First-principles data

YTaO4 (space group P-4m2, #115) by WC (remark: doubtful: it includes the strain energy of another functional's geometry) → energy of formation -3.14 eV/atom; vs expt.: YTaO4 (M' monoclinic, P2/c): formation enthalpy = -2067 kJ/mol (powder, 298 K, oxide melt solution calorimetry with literature oxide enthalpies)
Sr2ZrSnO6 (space group P4/mmm, #123) by PBEsol → energy of formation -2.85 eV/atom
CuNiS2 (space group P-6m2, #187) by MACE-MPA-0 (machine-learned potential) → lowest optical phonon at the zone centre (negative if imaginary) -49.78 cm⁻¹
PbSi2N4 (space group Pm, #6) by PBEsol → calculated smallest direct gap 0.781 eV
In2AlP2Sb (space group Imm2), +1.5% biaxial strain in the (100) plane by PBEsol → energy relative to the unstrained cell 4.497 meV/atom, mean in-plane stress, positive in tension 1.790 GPa
SnZr2CGe2 (space group I-4m2), -1.5% biaxial strain in the (001) plane by PBEsol (remark: doubtful) → energy relative to the unstrained cell 2.221 meV/atom
Cd5ZnSe6 (space group R3) by LDA → calculated smallest direct gap 0.319 eV
Ba2RuTaO6 (space group Fm-3m, #225) by SevenNet-0 (machine-learned potential) → lowest optical phonon at the zone centre (negative if imaginary) 104.1 cm⁻¹
NbMoN2 (space group P-3m1), +1% uniaxial strain along [0001] by PBE → mean transverse strain -0.237 %
CsAgO (space group I4/mmm, #139), initialized in the I4/m phase by MACE-MPA-0 (machine-learned potential) → volume 28.2 Å³/atom; vs expt.: volume = 26.96 Å³/atom (diffraction)
Si2GeSn (space group P-6m2, #187), (0001) biaxial strain, ε = -1.2% by PET-MAD-S 1.6 (machine-learned potential) → volume 23.8 Å³/atom
Ta3W4Ag (space group Pm, #6), +1% strain along the [010] axis, no transverse cell relaxation by r2SCAN → density of states within about 0.2 eV of the Fermi level 0.677 states/eV per atom
Bi2RuAlO6 (space group R3), on the lattice of Bi2RuFeO6 by PBE → net moment 0.10 μB/atom
AlCl3 (space group C2/m, #12), (001) biaxial strain, ε = -1.2% by HSE06@PBE → calculated smallest direct gap 6.672 eV
Pd4Au3Ag (space group C2/m, #12), (100) biaxial strain, ε = -1.5% by MACE-MPA-0 (machine-learned potential) → volume 16.4 Å³/atom
Si5CGe4 (space group Imm2, #44), (001) biaxial strain, ε = +0.5% by PBEsol → lowest optical phonon at the zone centre (negative if imaginary) 65.87 cm⁻¹
Sn3PtSe8 (space group C2/m, #12), (001) biaxial strain, ε = +1% by r2SCAN → calculated smallest direct gap 1.069 eV
InB3N2P2 (space group P21/m, #11), fixed GaB3N2P2 cell by PBE+D3(BJ) → mean distance to the nearest neighbour 1.682 Å, mean distance from the In site to its 3 nearest neighbours 2.007 Å
La5YO9 (space group Cm), -1.2% biaxial strain in the (010) plane by MACE-MPA-0 (machine-learned potential) → volume 15.9 Å³/atom
gamma-GaSe (space group R3m, #160), (0001) biaxial strain, ε = -1.5% by PBE+D3(BJ) → strain normal to the (0001) plane 0.909 %
KScZr2O6 (space group P4/mmm) by MACE-MPA-0 (machine-learned potential) → lowest optical phonon at the zone centre (negative if imaginary) -315.2 cm⁻¹
gray antimony (Sb), (0001) biaxial strain, ε = +1.2% by PBEsol → volume 30.1 Å³/atom; vs expt.: unstrained Sb (R-3m): volume = 29.99 Å³/atom (78 K, diffraction)
YW6P4Cl4 (space group P-1), -0.8% uniaxial strain along [010] by PBE → longest distance from W to its first shell of neighbours 3.086 Å, mean transverse strain 0.114 %
cubic perovskite SrMnO3, at p = 4.5 GPa by rVV10 → net moment 0.60 μB/atom